At the PBEsol level, TaP [P63/mmc] (at 7.5 GPa) shows an average volume per atom of 15 Å3/atom.

At the PBE level, Ba2NbO6Sc [P4/mmm] (+1.6% (001) biaxial strain) shows an average volume per atom of 15 Å3/atom.

According to PBEsol, AgCuSn2 [P-6m2] has an average volume per atom of 20 Å3/atom.

According to rSCAN, ordered AlAs0.5P0.5 [P-4m2] has an average volume per atom of 22 Å3/atom.

According to PET-OMat-S (machine-learned potential), B2CoNd [Pmn2_1] has an average volume per atom of 13 Å3/atom.

According to PBEsol, TaNi3GeSi3 [Pm] (+1.5% biaxial strain in the (001) plane) has an average volume per atom of 13 Å3/atom.

According to r2SCAN+rVV10, ZnSnN2 [R3m] (-1% biaxial strain in the (0001) plane) has an average volume per atom of 13 Å3/atom.

According to PET-OMAD-S (machine-learned potential), enargite-type Cu3PS4 has an average volume per atom of 17 Å3/atom. In the lab, it shows a volume of 17.52 Å³/atom (diffraction).

According to PET-MAD-S 1.6 (machine-learned potential), N6Nb4TaZr [P3m1] (+0.75% (0001) biaxial strain) has an average volume per atom of 11 Å3/atom.

At the r2SCAN+rVV10 level, As2Nb [I4/mmm] shows an average volume per atom of 17 Å3/atom. In experiments on As2Nb (C2/m), the volume is 18.01 Å³/atom (295 K, diffraction).

According to PBE, Sn3GeTe3Se [R3m] (-3% biaxial strain in the (0001) plane) has an average volume per atom of 31 Å3/atom.

According to PET-OMAD-S+D3(BJ) (machine-learned potential), ordered Ga0.5Al0.5Sb [P-4m2] has an average volume per atom of 28 Å3/atom.